- InAlSb2 (P-4m2): GW (G0W0 from PBE) calculated smallest valence-to-conduction band gap at the same k-point 1.139 eV
- vacancy-ordered double perovskite rubidium hexachlorotellurate(IV), under biaxial strain of -3.6% in the (001) plane: LDA calculated smallest valence-to-conduction band gap at the same k-point 2.483 eV
- aluminum monophosphide (P63mc), same cell size and shape as AlAs: r²SCAN calculated smallest valence-to-conduction band gap at the same k-point 2.546 eV; vs expt.: unstrained AlP (F-43m): smallest direct gap = 3.62 eV
- Ca2ZrHfO6 (P4/mmm): PBE0 calculated smallest valence-to-conduction band gap at the same k-point 5.863 eV
- Li5HfP3 (C2/c): PBE0@PBE calculated smallest valence-to-conduction band gap at the same k-point 2.560 eV
- anatase-type zirconium oxide (I41/amd), +3% equibiaxial strain in (001), other strain components zero: SCAN calculated smallest valence-to-conduction band gap at the same k-point 4.386 eV; vs expt.: unstrained ZrO2 (monoclinic, P21/c): smallest direct gap = 5.3 eV (electron energy loss spectroscopy)
- HfZrGe2O8 (I-4), under biaxial strain of +3% in the (100) plane: PBE calculated smallest valence-to-conduction band gap at the same k-point 3.771 eV
- Li9P2N (R-3m), under biaxial strain of -1.5% in the (10-10) plane: HSE06@PBE calculated smallest valence-to-conduction band gap at the same k-point 2.323 eV
- dicalcium nitride hydride (P-3m1), uniaxial [0001] strain of -3%: GW (G0W0 from PBE) calculated smallest valence-to-conduction band gap at the same k-point 2.470 eV
- lanthanum orthotantalate (P-4m2): PBE0@PBE calculated smallest valence-to-conduction band gap at the same k-point 5.098 eV
- HfPtS4 (P2/m), +2% equibiaxial strain in (100), other strain components zero: PBE0@PBE calculated smallest valence-to-conduction band gap at the same k-point 2.527 eV
- zinc-blende gallium monoarsenide (F-43m): PBE0@PBE calculated smallest valence-to-conduction band gap at the same k-point 1.424 eV; vs expt.: band gap = 1.43 eV (bulk)
- 6H-carborundum: PBE0@PBE calculated smallest valence-to-conduction band gap at the same k-point 4.835 eV; vs expt.: SiC (3C, F-43m): smallest direct gap = 6.0 eV (298 K)
- Si2N2O (Cmc21), -4.5% biaxial strain in the (001) plane, other dimensions held: HSE06@PBE calculated smallest valence-to-conduction band gap at the same k-point 7.360 eV
- ScInAlN3 (P3m1): GW (G0W0 from PBE) calculated smallest valence-to-conduction band gap at the same k-point 3.415 eV
- In2GeSiO7 (Cm): HSE06 calculated smallest valence-to-conduction band gap at the same k-point 4.384 eV